First-principles data

Formula & Space group & System & Theory & Remark & Result & observed \\
\hline
Mo3SnS8 & P-6m2 & - & GFN1-xTB (tight binding) & doubtful: it relaxed to a cell whose proportions differ from the given one's by over 8% & Hill-averaged shear modulus G$_H$ 20.06 GPa; VRH Young's modulus 54.39 GPa; c$_{11}$ 163.4 GPa; c$_{12}$ 46.91 GPa; c$_{13}$ 17.97 GPa & - \\
monoclinic CoNiAl$_2$ & No. 4 & pressurized to 3 GPa & PBEsol & - & volume 12 A^3/atom & - \\
cubic MnTe & No. 225 & - & SCAN & not the ground state & N(E) within ~0.2 eV of E$_F$ 0.415 states/eV per atom; Fermi velocity averaged over the Fermi surface 7.053 10⁵ m/s; spin polarization near the Fermi level 2.02 %; largest atomic spin magnetic moment 4.329 μ_B & MnTe (NiAs type, P63/mmc): ordered moment = 5 μB (for Mn) \\
orthorhombic Sn$_2$SSe & No. 31 & - & LDA & - & reciprocal of the direction-averaged inverse hole effective mass 0.317 m_e & - \\
PbSi4C3Ge2 & I-4m2 & - & GFN1-xTB (tight binding) & - & c$_{33}$ 175.8 GPa; c$_{44}$ 79.65 GPa; Poisson's ratio (Hill) 0.276; longitudinal wave speed c$_L$ in a polycrystal 6.416 km/s; isotropic aggregate V$_S$ 3.571 km/s; elastic-constant Debye temperature T$_D$ 467.1 K & - \\
rhombohedral CoNiO$_2$ & No. 166 & under uniaxial strain of +1.5% in the [0001] direction & rigid-ion Morse (force field) & doubtful: it relaxed to a cell whose proportions differ from the given one's by over 8% & volume 9 A^3/atom & - \\
Li2CdPb & Fm-3m & - & PBEsol & - & volume 19 A^3/atom & volume = 18.71 Å³/atom (diffraction) \\
YMn4Ni5In2 & P4/mbm, No. 127 & - & PBE & - & unit-cell parameter a 8.343 Å; lattice parameter c 5.152 Å & - \\
MnWO4 & Cmmm & spins alternating (001) planes & PBEsol & - & N(E) within ~0.4 eV of E$_F$ 0.404 states/eV per atom; largest atomic spin magnetic moment 3.628 μ_B; E − E$_{FM}$ (FM-initialized reference) -11.88 meV per Mn atom & MnWO4 (P2/c): ordered moment = 4.42 μB (for Mn) \\
rhombohedral B$_6$P & No. 166 & pressurized to 3 GPa & r2SCAN & - & lowest zone-center optical phonon frequency (negative if imaginary) 344.1 cm-1 & - \\
rhombohedral InAlP$_2$ & No. 160 & under uniaxial strain of +1.2% in the [11$\bar{2}$0] direction & r2SCAN & - & mean strain normal to the load axis -0.314 % & - \\
tetragonal CdZn$_2$S$_3$ & No. 119 & (001)-plane biaxial strain: +2% & Stillinger-Weber (force field) & - & volume 22 A^3/atom & - \\